Crystal & Space group & Case & Method & Remark & Result & expt. \\
\hline
Zr2RuC & P6_3/mmc, hexagonal & - & r2SCAN meta-GGA & - & density of states within about 0.2 eV of the Fermi level 0.661 states/eV per atom; shear modulus (Hill average) 80.70 GPa; Young's modulus (Hill average) 211.1 GPa; elastic constant C11 301.7 GPa; elastic constant C12 94.43 GPa; elastic constant C13 132.3 GPa & - \\
Ru2Cu & P-3m1 & - & PW91 & - & density of states within about 0.2 eV of the Fermi level 1.168 states/eV per atom; mean Fermi velocity 3.899 10⁵ m/s & - \\
AgZn & Fd-3m, cubic & on the lattice of LiZn & r2SCAN meta-GGA & - & density of states within about 0.2 eV of the Fermi level 0.220 states/eV per atom; mean Fermi velocity 15.25 10⁵ m/s & - \\
RuNi & P4/mmm & - & r2SCAN meta-GGA & - & density of states within about 0.2 eV of the Fermi level 1.222 states/eV per atom; Drude plasma energy (mean over directions) 7.638 eV; Drude plasma energy (in the basal plane) 7.769 eV; Drude plasma energy (along c) 7.369 eV; resistivity times mean free path, ρλ (mean over directions) 4.471 10⁻¹⁶ Ω m²; resistivity times mean free path, ρλ (in the basal plane) 4.469 10⁻¹⁶ Ω m² & - \\
SrSi2 & P6/mmm, hexagonal & - & r²SCAN+D3(BJ)-ATM & - & density of states within about 0.2 eV of the Fermi level 0.540 states/eV per atom; mean Fermi velocity 6.629 10⁵ m/s & - \\
Ag2H & P-3m1, trigonal & - & DFT (PBEsol) & - & density of states within about 0.2 eV of the Fermi level 0.139 states/eV per atom; Drude plasma energy (mean over directions) 6.444 eV; Drude plasma energy (in the basal plane) 5.763 eV; Drude plasma energy (along c) 7.626 eV; resistivity times mean free path, ρλ (mean over directions) 14.54 10⁻¹⁶ Ω m²; resistivity times mean free path, ρλ (in the basal plane) 17.68 10⁻¹⁶ Ω m² & - \\
Al3PN2 & P3m1, trigonal & - & DFT (PBEsol) & - & density of states within about 0.2 eV of the Fermi level 0.125 states/eV per atom; shear modulus (Hill average) 54.84 GPa; Young's modulus (Hill average) 144.0 GPa; elastic constant C11 194.4 GPa; elastic constant C12 64.52 GPa; elastic constant C13 92.86 GPa & - \\
rock-salt GaTe & Fm-3m & - & PBE+D3(BJ) & - & density of states within about 0.2 eV of the Fermi level 0.392 states/eV per atom; mean Fermi velocity 11.59 10⁵ m/s & - \\
Al & Fm-3m, cubic & at 2.5 GPa & r2SCAN meta-GGA & - & density of states within about 0.2 eV of the Fermi level 0.339 states/eV per atom; mean Fermi velocity 15.47 10⁵ m/s & - \\
Co2ZrSi2 & I4/mmm, tetragonal & at 10 GPa & DFT (PBEsol) & - & density of states within about 0.2 eV of the Fermi level 0.468 states/eV per atom; shear modulus (Hill average) 133.9 GPa; Young's modulus (Hill average) 339.4 GPa; elastic constant C11 383.7 GPa; elastic constant C12 172.8 GPa; elastic constant C13 165.4 GPa & - \\
CaCu5 & P6/mmm, hexagonal & on the lattice of CaPd5 & r2SCAN meta-GGA & - & density of states within about 0.2 eV of the Fermi level 0.400 states/eV per atom; Drude plasma energy (mean over directions) 6.324 eV; Drude plasma energy (in the basal plane) 5.288 eV; Drude plasma energy (along c) 8.003 eV; resistivity times mean free path, ρλ (mean over directions) 10.68 10⁻¹⁶ Ω m²; resistivity times mean free path, ρλ (in the basal plane) 13.99 10⁻¹⁶ Ω m² & - \\
ThCr2Si2-type SrCo2Si2 & I4/mmm, tetragonal & on the lattice of LaCo2Si2 & LAK & - & density of states within about 0.2 eV of the Fermi level 0.335 states/eV per atom & - \\
ReP2 & P6_3/mmc, hexagonal & - & r2SCAN meta-GGA & - & density of states within about 0.2 eV of the Fermi level 0.428 states/eV per atom & - \\
fluorite-type LaH2 & Fm-3m, cubic & - & WC & - & density of states within about 0.2 eV of the Fermi level 0.319 states/eV per atom; mean Fermi velocity 5.065 10⁵ m/s & - \\
CoCuAl2 & Fm-3m, cubic & - & PW91 & - & density of states within about 0.2 eV of the Fermi level 0.512 states/eV per atom; mean Fermi velocity 5.579 10⁵ m/s & - \\
H-phase Ti2CS & - & +2% biaxial strain in the (0001) plane & r2SCAN meta-GGA & - & density of states within about 0.2 eV of the Fermi level 0.284 states/eV per atom; energy relative to the unstrained cell 12.02 meV/atom; mean in-plane stress, positive in tension 7.458 GPa & - \\
fcc Ir & Fm-3m, cubic & +5.4% shear strain between [001] and [110] & WC & - & density of states within about 0.2 eV of the Fermi level 0.913 states/eV per atom; mean Fermi velocity 7.815 10⁵ m/s; Drude plasma energy (mean over directions) 10.77 eV; resistivity times mean free path, ρλ (mean over directions) 3.646 10⁻¹⁶ Ω m² & Ir (Fm-3m): product of resistivity and mean free path = 3.8 10⁻¹⁶ Ω m² (film, 295 K, by Fuchs' model, Fuchs-Sondheimer fit of resistivity against thickness) \\
FeSi-type PtAl & - & at 1.5 GPa & DFT (PBE) & - & density of states within about 0.2 eV of the Fermi level 0.164 states/eV per atom & - \\
shandite Ni3Sn2S2 & - & +1.5% biaxial strain in the (0001) plane, other dimensions held & DFT-LDA & - & density of states within about 0.2 eV of the Fermi level 0.503 states/eV per atom; energy relative to the unstrained cell 4.191 meV/atom; mean in-plane stress, positive in tension 2.784 GPa & - \\
hcp Y & P63/mmc & at 1.5 GPa & r2SCAN meta-GGA & - & density of states within about 0.2 eV of the Fermi level 1.816 states/eV per atom; mean Fermi velocity 2.903 10⁵ m/s; Drude plasma energy (mean over directions) 4.064 eV; Drude plasma energy (in the basal plane) 3.336 eV; Drude plasma energy (along c) 5.225 eV; resistivity times mean free path, ρλ (mean over directions) 10.50 10⁻¹⁶ Ω m² & - \\
CdZn2Sb2 & P-3m1, trigonal & - & WC & - & density of states within about 0.2 eV of the Fermi level 0.262 states/eV per atom & - \\
Ta3InC & Pm-3m, cubic & - & r2SCAN meta-GGA & - & density of states within about 0.2 eV of the Fermi level 1.277 states/eV per atom & - \\
SrAl2 & Fd-3m, cubic & on the lattice of LaAl2 & DFT (PBEsol) & - & density of states within about 0.2 eV of the Fermi level 0.474 states/eV per atom & - \\
Nb & Im-3m & - & DFT (PBE) & - & density of states within about 0.2 eV of the Fermi level 1.541 states/eV per atom; mean Fermi velocity 5.523 10⁵ m/s & - \\
Ba2N & R-3m, rhombohedral & +2% biaxial strain in the (0001) plane & DFT (PBEsol) & - & density of states within about 0.2 eV of the Fermi level 0.648 states/eV per atom; mean Fermi velocity 2.764 10⁵ m/s; Drude plasma energy (mean over directions) 2.137 eV; Drude plasma energy (in the basal plane) 2.517 eV; Drude plasma energy (along c) 1.015 eV; resistivity times mean free path, ρλ (mean over directions) 32.19 10⁻¹⁶ Ω m² & - \\
AlB2-type TaB2 & P6/mmm & -3.6% uniaxial strain along [11-20] & DFT (PBEsol) & - & density of states within about 0.2 eV of the Fermi level 0.328 states/eV per atom; mean Fermi velocity 8.777 10⁵ m/s; Drude plasma energy (mean over directions) 9.302 eV; resistivity times mean free path, ρλ (mean over directions) 5.620 10⁻¹⁶ Ω m²; energy relative to the unstrained cell 20.66 meV/atom; uniaxial stress, positive in tension -21.00 GPa & - \\
beta-MoB & Cmcm, orthorhombic & - & DFT (PBEsol) & - & density of states within about 0.2 eV of the Fermi level 0.445 states/eV per atom; mean Fermi velocity 5.863 10⁵ m/s; Drude plasma energy (mean over directions) 6.855 eV; resistivity times mean free path, ρλ (mean over directions) 7.063 10⁻¹⁶ Ω m² & - \\
hcp Os & - & +0.75% shear strain between [0001] and [1-100] & DFT (PBE) & - & density of states within about 0.2 eV of the Fermi level 0.614 states/eV per atom; mean Fermi velocity 7.729 10⁵ m/s; energy relative to the unstrained cell 0.634 meV/atom; shear stress 1.904 GPa & - \\
TaNbMoP3 & P-6, hexagonal & - & PBE+rVV10L & - & density of states within about 0.2 eV of the Fermi level 0.434 states/eV per atom & - \\
NiCu2Al & F-43m, cubic & - & WC & - & density of states within about 0.2 eV of the Fermi level 0.392 states/eV per atom; mean Fermi velocity 8.272 10⁵ m/s & - \\
TiPt2 & Cmmm, orthorhombic & - & DFT (PBEsol) & doubtful & density of states within about 0.2 eV of the Fermi level 0.895 states/eV per atom; largest spin moment on one atom 0.288 μB & - \\
TiVB2 & P4/mmm, tetragonal & - & DFT-LDA & - & density of states within about 0.2 eV of the Fermi level 0.371 states/eV per atom; mean Fermi velocity 5.985 10⁵ m/s & - \\